compound & symmetry & system & theory & remark & result & lab value \\
\hline
HgPb2S3 & P-3m1 & - & DFT (PBE) & - & volume 25 Å³/atom & - \\
CsCl-type CsBr & Pm-3m & +2.4% biaxial strain parallel to (110) & DFT (LDA) & - & volume 37 Å³/atom & - \\
ordered In0.5Al0.5N & P3m1 & - & HSE06@PBE & - & calculated band gap 1.6 eV & In0.5Al0.5N (alloy, wurtzite, P63mc): optical gap = 2.56 eV (film, sputtered on sapphire, degenerate n-type 10^20-10^21 cm-3, Burstein-Moss shifted) \\
hematite (Fe2O3) & - & - & DFT (PBE) & doubtful: the run may have ended in a false, metastable or unconverged electronic or spin state & volume 10 Å³/atom & volume = 10.06 Å³/atom (diffraction) \\
NbZrCN & R3m & +2% biaxial strain parallel to (0001) & DFT (PBE) & - & calculated band gap 0.0 eV & - \\
Nb4S3O5 & - & sheet & DFT (PBEsol) & without LO-TO splitting & top optical phonon 664 cm-1 & - \\
InGa3O6 & Cm & +2.4% uniaxial strain along [001] & DFT (PBE) & - & longest distance from O to its first shell of neighbours 2.234 Å; mean transverse strain -0.792 % & - \\
FeCuSe2 & P-42m & +3% biaxial strain parallel to (001) & SevenNet-0 (machine-learned potential) & - & energy relative to the unstrained cell 3.852 meV/atom; mean in-plane stress, positive in tension 0.987 GPa & - \\
MnSbTe3 & C2/m & - & rev-vdW-DF2 & - & density 6.382 g/cm³; mean distance to the nearest neighbour 2.727 Å; lattice constant a 7.313 Å; lattice constant b 12.37 Å; lattice constant c 6.763 Å; β of the conventional cell 107.8 ° & - \\
AlNi2 & P-3m1 & - & r2SCAN+rVV10 & - & calculated band gap 0.0 eV & - \\
CdSiP2 & P-4m2 & at 2 gigapascals & MS2 & - & volume 21 Å³/atom & - \\
β-quartz SiO2 & - & - & DFT (PBEsol) & doubtful & hole mass (harmonic mean over directions) 2.969 m_e & - \\
ZnMnTe2 & P-3m1 & - & MACE-MPA-0 (machine-learned potential) & - & volume 25 Å³/atom & - \\
Ga2Y & P6/mmm & - & DFT (PBE) & - & elastic Debye temperature 345.5 K & - \\
Nb6TaN7 & P-6m2 & +2.4% biaxial strain parallel to (0001) & MACE-MPA-0 (machine-learned potential) & - & energy relative to the unstrained cell 29.51 meV/atom; mean in-plane stress, positive in tension 17.46 GPa & - \\
GaB2N2P & P3m1 & - & DFT (r2SCAN) & - & calculated smallest direct gap 1.464 eV & - \\